First-principles data

benitoite-type BaTiSi<sub>3</sub>O<sub>9</sub> by HSE06+D3 → theoretical minimum direct energy gap 5.21 eV
Rh2 S3 (space group Pbcn) by optB86b-vdW → theoretical minimum direct energy gap 0.23 eV [experimental value: band gap = 0.8 eV (300 K, thermal activation)]
bismuthinite (Bi<sub>2</sub>S<sub>3</sub>) by r2SCAN0 → theoretical minimum direct energy gap 2.98 eV [experimental value: Bi2S3 (Pnma): smallest direct gap = 1.7 eV (electrodeposited film)]
eulytine-type Bi<sub>4</sub>Ge<sub>3</sub>O<sub>12</sub>, structure from r2SCAN relaxation by B3LYP → theoretical minimum direct energy gap 5.38 eV [experimental value: band gap = 4.1 eV (eulytite, 298 K, approximate)]
RbBa2P5O15 (space group Pc) by hybrid DFT (HSE06) → theoretical minimum direct energy gap 7.14 eV
Cs1 Li1 O4 S1 (space group Pnma) by rVV10 → theoretical minimum direct energy gap 5.10 eV
BiPS4 (space group Ibca), on the r2SCAN+rVV10 structure by DD-r2SCANH with spin-orbit coupling → theoretical minimum direct energy gap 2.08 eV
O1 S6 Sn2 Sr2 Zn1 (space group P-42<sub>1</sub>m) by AM05 → theoretical minimum direct energy gap 2.00 eV [experimental value: band gap = 3.52 eV]
O6 Sr1 Ta2 (space group Pnma) by HSE06+D3 → theoretical minimum direct energy gap 4.95 eV [experimental value: band gap = 4.4 eV (orthorhombic)]
cubic CoO (space group Fm-3m) by HSEsol → theoretical minimum direct energy gap 4.02 eV
seligmannite (PbCuAsS<sub>3</sub>), structure from r2SCAN relaxation by GLLB-SC → theoretical minimum direct energy gap 2.18 eV [experimental value: band gap = 1.31 eV (orthorhombic)]
SrIn2O4 (space group Pnma), on the r2SCAN structure by an optimally tuned hybrid with spin-orbit coupling → theoretical minimum direct energy gap 4.12 eV [experimental value: band gap = 3.6 eV (tunnel structure)]
AgInTe2 (space group I-42d), on the r2SCAN+rVV10 structure by r2SCANh → theoretical minimum direct energy gap 1.07 eV [experimental value: smallest direct gap = 1.12 eV (300 K, absorption)]
Ba2TiGe2O8 (space group Cmm2) by r2SCANh → theoretical minimum direct energy gap 5.47 eV
Ba2 O18 Te3 V4 (space group C2/c), structure from r2SCAN relaxation by HSE06 with spin-orbit coupling → theoretical minimum direct energy gap 4.23 eV
Cs2 Sb1 (space group Pnma), based on the r²SCAN-rVV10 crystal structure by PBE0 → theoretical minimum direct energy gap 1.63 eV